PW91 run on orthorhombic WTi3O8 (C222, orthorhombic), +1.5% biaxial strain parallel to (010) finished: net spin moment = 0.10 μB/atom
GGA-PBE run on tetragonal SrMnSi2 (I4/mmm, tetragonal), at 4 GPa finished: net spin moment = 0.50 μB/atom
r2SCAN meta-GGA run on orthorhombic FeSnF4 (Cmmm, orthorhombic) finished: net spin moment = 0.67 μB/atom
r2SCAN meta-GGA run on triclinic CsRb2MnF6 (P-1, triclinic) finished: net spin moment = 0.40 μB/atom
GGA-PBEsol run on rhombohedral Co2PdNi (R-3m, rhombohedral), -1% biaxial strain parallel to (0001) finished: net spin moment = 1.04 μB/atom
WC run on α-HFeO2, (010) in-plane biaxial strain of +3%, no out-of-plane cell relaxation finished: net spin moment = 0.00 μB/atom
r2SCAN meta-GGA run on monoclinic Sr5V2BiO10 (Cm, monoclinic) finished: net spin moment = 0.17 μB/atom
optB88-vdW run on orthorhombic BiCoO2S (Pmm2, orthorhombic), at 4.5 GPa finished: net spin moment = 0.00 μB/atom
mBJ run on rhombohedral Ni2HfTiO6 (R3, rhombohedral) finished: net spin moment = 0.40 μB/atom
GGA-PBE run on orthorhombic TiCoCu2 (Pmmm, orthorhombic), uniaxially strained by +1.5% along [100] finished: net spin moment = 0.09 μB/atom
GGA-PBE run on hexagonal LuNi5 (P6/mmm, hexagonal), uniaxially strained by +2% along [1-100] finished: net spin moment = 0.26 μB/atom
PBE+D3(BJ) run on trigonal Hf3V2Se8Te2 (P3m1, trigonal) finished: net spin moment = 0.15 μB/atom
r2SCAN meta-GGA run on cubic Co3Te4 (Fd-3m, cubic) (remark: doubtful) finished: net spin moment = 0.14 μB/atom
r2SCAN meta-GGA run on tetragonal CrFePt2 (P4/mmm, tetragonal) finished: net spin moment = 0.00 μB/atom
r²SCAN+rVV10 run on L10 NiAu, AFM, alternating (100) planes finished: net spin moment = 0.00 μB/atom
r²SCAN+rVV10 run on trigonal Mo2V2S7Te (P3m1, trigonal) finished: net spin moment = 0.15 μB/atom
GGA-PBEsol run on tetragonal PbFeZr2O6 (P4/mmm, tetragonal) finished: net spin moment = 0.40 μB/atom
r2SCAN meta-GGA run on rhombohedral Li2MgMn3O8 (R-3m, rhombohedral) finished: net spin moment = 0.64 μB/atom; vs observed: Li2MgMn3O8 (P4332): net moment 0.643 μB/atom (roughly, at 1.8 K, by magnetisation measurements, on a polycrystal)
PBE+U run on tetragonal Ba2SrCr2O6 (I4/mmm, tetragonal) finished: net spin moment = 0.55 μB/atom
MS2 run on orthorhombic CoPtGeSi (Pmm2, orthorhombic) finished: net spin moment = 0.15 μB/atom
SCAN run on tetragonal PdNi2 (I4/mmm, tetragonal), ferromagnetic order finished: net spin moment = 0.64 μB/atom
r2SCAN meta-GGA run on tetragonal Rb2KMnF5 (P4/mbm, tetragonal) finished: net spin moment = 0.56 μB/atom
rSCAN run on Tb3Al (Pm-3m), +2% uniaxial strain along [111] finished: net spin moment = 4.95 μB/atom
GGA-PBEsol run on cubic Fe3O4 (Fd-3m, cubic), -0.8% biaxial strain parallel to (110) (remark: not the ground state) finished: net spin moment = 0.86 μB/atom; vs observed: unstrained Fe3O4 (magnetite, Fd-3m): saturation moment per atom 0.57 μB (approximate value)
WC run on cubic MgGdIr4 (F-43m, cubic), at the lattice parameters of MgGdNi4 finished: net spin moment = 1.15 μB/atom
GGA-PBEsol run on orthorhombic Fe2Co3PtNi2 (Pmmm, orthorhombic), -2% biaxial strain parallel to (001) finished: net spin moment = 1.46 μB/atom
WC run on FeCo4 (C2/m), +3% uniaxial strain along [100] finished: net spin moment = 1.79 μB/atom; vs observed: unstrained Fe0.2Co0.8 (alloy): saturation moment per atom 1.95 μB
GGA-PBE run on monoclinic Mg3CuO4 (C2/m, monoclinic) finished: net spin moment = 0.12 μB/atom
r2SCAN meta-GGA run on tetragonal MnCoB2 (I-4m2, tetragonal) finished: net spin moment = 0.55 μB/atom; vs observed: Co0.5Mn0.5B (alloy, Pnma): saturation moment per atom 0.4245 μB (VSM)
r2SCAN meta-GGA run on orthorhombic CsTiOSe (Pmm2, orthorhombic) finished: net spin moment = 0.25 μB/atom
PW91 run on hexagonal NiSb (P63/mmc, hexagonal), at the lattice parameters of PdSb finished: net spin moment = 0.00 μB/atom
GGA-PBE run on orthorhombic VNiSi (Pnma, orthorhombic) finished: net spin moment = 0.00 μB/atom